Computed values

Q: What does DFT-HSE06 give for Mn3FeTa2N6 [P21]?
A: The calculated lowest direct bandgap is 2.24 eV and the calculated energy gap including spin-orbit interaction is 2.01 eV.

Task: estimate the DFT-r2SCAN result for ScHf₅Pd₁₆Si₇ [Pmm2].
Answer: formation energy -0.82 eV/atom

Q: What does RPBE give for the (001) surface of Cr3Mn10Si5 [I4mm] (slab: large)?
A: The carbon adsorption energy calculated with the RPBE functional is 1.76 eV, the oxygen adsorption energy calculated with the RPBE functional is -0.21 eV and the RPBE adsorption energy difference E_ads(C) − E_ads(O) is 1.97 eV.

Task: estimate the DFT-r2SCAN result for Fe₅Co₉NiSi₅ [Pmn2₁] (remark: the magnetic order is undecided).
Answer: largest site-resolved magnetic moment 3.10 μB, volume magnetization μ_0M 1.53 T, absolute DOS spin polarization at E_F 35 % and ferromagnetic stabilization energy relative to the lowest competing magnetic order 1 meV per magnetic atom

Q: What does DFT-r2SCAN give for TiCoRh2 [P4/mmm]?
A: The formation energy is -0.54 eV/atom.

Q: What does DFT-PBEsol give for Rh₇AsP₃ [I4/mmm]?
A: The volume per atom is 15.0 Å3/atom.

Q: What does DFT-r2SCAN give for the LiLaCuAl (331) surface [F4̄3m]?
A: The surface energy γ is 0.89 J/m2.

In experiments on Co2ZrSn (Fm-3m), the saturation moment per atom is 0.4525 μB.
Q: What does DFT-r2SCAN give for Heusler Co₂ZrSn?
A: The largest site-resolved magnetic moment is 1.26 μB, the volume magnetization μ_0M is 0.38 T, the absolute DOS spin polarization at E_F is 100 % and the ferromagnetic stabilization energy relative to the lowest competing magnetic order is 118 meV per magnetic atom.

Task: estimate the r2SCAN+rVV10 result for Mg₃Cd₂Sc₁₀Zr₂Te₂₁Se₃ [P3m1] (spin polarization neglected).
Answer: formation energy -1.27 eV/atom

Task: estimate the r2SCAN+rVV10 result for Ga₂Te₂Se [Cc].
Answer: formation energy -0.48 eV/atom

Task: estimate the DFT-r2SCAN result for GaHfOSe₂ [R3m].
Answer: formation energy -1.83 eV/atom

Task: estimate the DFT-r2SCAN result for Ag₂CdSiSeS₃ [Cm].
Answer: rigidity modulus 16 GPa and E 45 GPa

Q: What does DFT-r2SCAN give for Sc₂SiS [Cmcm]?
A: The specific surface energy of the easiest face in its most favourable termination is 0.55 J/m2 and the work function of the most stable termination of the lowest-energy surface is 3.25 eV.

Task: estimate the band alignment (HSE06, as a correction to r2SCAN) result for the (0001) surface of LaHfTaO6 [P312] (against: SiC) (remark: about 2.2 eV less on a face of like energy).
Answer: ΔE_c vs cubic SiC (HSE06) 4.41 eV

Task: estimate the DFT-HSE06 result for Mg5Zn4O9 [C2/m].
Answer: calculated lowest direct bandgap 4.58 eV

Task: estimate the DFT-r2SCAN result for the Ca₄TiN₄ (1̄13) surface [P1̄].
Answer: surface energy γ 1.10 J/m2